Al1 Cl6 Lu1 (space group R3, rhombohedral) / r2SCAN+rVV10 / formation energy per atom -2.22 eV per atom
KBi2O3I (space group P6mm) / r2SCAN+rVV10 / computed bandgap 3.15 eV
F7 Mn2 W1 (space group C2/m, monoclinic) / r2SCAN+U / largest atomic magnetic moment 4.13 μB / saturation magnetization 0.00 T / E(lowest non-FM order) − E(FM) -9 meV per magnetic atom
C8 F6 Ge3 (space group R3, rhombohedral) / r2SCAN+rVV10 / computed bandgap 0.00 eV
Ba1 Ge3 Mn1 O9 (space group P-6c2, hexagonal) / r2SCAN+rVV10 / formation energy per atom -2.15 eV per atom
Al1 H6 Na3 (space group P21/c, monoclinic) / PBE / B_0 31 GPa
Na2 Ni1 S2 (space group Ibam, orthorhombic) / r2SCAN+rVV10 / calculated density 2.88 g/cc / decomposition energy ΔE_d (compound minus competing phases) 43 meV/atom / E_coh per atom 3.59 eV per atom
SbSe7I (space group P-1) / r2SCAN+D4 / calculated density 4.73 g/cc / decomposition energy ΔE_d (compound minus competing phases) 63 meV/atom
NaMoO3 (space group Pm-3m) / PBE / G-modulus 102 GPa / Young's modulus 261 GPa
Al1 F4 In1 (space group C2221, orthorhombic) / PBE / net magnetization 0.00 Bohr magnetons per atom
As2 Cs1 F7 (space group C2/m, monoclinic) / r²SCAN / volume 18.9 Å³ per atom
Cs1 F6 I1 (space group R-3, rhombohedral) / PBE / computed min. direct gap 4.13 eV
Au1 Cl6 Cs2 In1 (space group I4/mmm, tetragonal) / r2SCAN+rVV10 / volume 29.7 Å³ per atom
Be2 N5 Nb1 Si2 (space group P3m1, trigonal) / r²SCAN / formation energy per atom -1.18 eV per atom
alpha-Fe2O3 (space group R-3c) / PBE / volume 10.7 Å³ per atom [experiment: volume 10.06 Å³/atom (diffraction)]
La1 Si1 Zn1 (space group I41md, tetragonal) / r²SCAN / computed bandgap 0.00 eV
Ag1 Co1 S2 (space group R3m, rhombohedral) / r2SCAN+rVV10 / formation energy per atom -0.37 eV per atom
Fe2 Mg1 S4 (space group R3m, rhombohedral) / r²SCAN / volume 18.9 Å³ per atom
Ag1 Bi1 Cs2 (space group Cmme, orthorhombic) / HSEsol / formation energy per atom -0.34 eV per atom
Pb2MnWO6 (space group R3m) / r2SCAN+U / net magnetization 0.00 Bohr magnetons per atom
As4 K1 Na1 Sn4 (space group P-6m2, hexagonal) / r²SCAN / G-modulus 13 GPa / Young's modulus 35 GPa
Cl1 I1 Sn1 (space group Pnma, orthorhombic) / optB86b-vdW / volume 31.1 Å³ per atom
Hf1 Hg1 Se2 (space group P-3m1, trigonal) / r2SCAN+rVV10 / formation energy per atom -1.13 eV per atom
Al1 H1 Si1 Sr1 (space group P3m1, trigonal) / DD-r2SCANH with spin-orbit coupling / computed bandgap 1.23 eV [experiment: optical gap 0.63 eV (at an unstated temperature, by optical absorption)]